PET-OMat-S (machine-learned potential) gives PbSnSe₂ in R3̄m a volume of 28.9 Å³/atom.
revTPSS predicts that Ti₃Al₅ in P4/mmm has a volume of 15.6 Å³/atom.
PBE predicts that Fe₄O₃F₅ in Amm2 has a volume of 11.4 Å³/atom.
PBEsol gives TiPdSi₂ in Pmc2₁ (+1% (100) biaxial strain) a volume of 14.6 Å³/atom.
PET-OMat-S (machine-learned potential) gives TaNb₃C₂N₂ in I4/mmm (-1.5% (001) biaxial strain) a volume of 10.9 Å³/atom.
PBEsol+D3 predicts that calcite CaCO₃ has a volume of 12.0 Å³/atom. In the lab, CaCO3 (R-3c) shows a volume of 12.14 Å³/atom (diffraction).
PET-OMAD-S (machine-learned potential) predicts that Ti₂CuZnSi₄ in P4̄m2 has a volume of 13.5 Å³/atom.
PET-OMAD-S (machine-learned potential) gives La₂WS₆ in R3̄ (pressure: 3 GPa) a volume of 20.7 Å³/atom.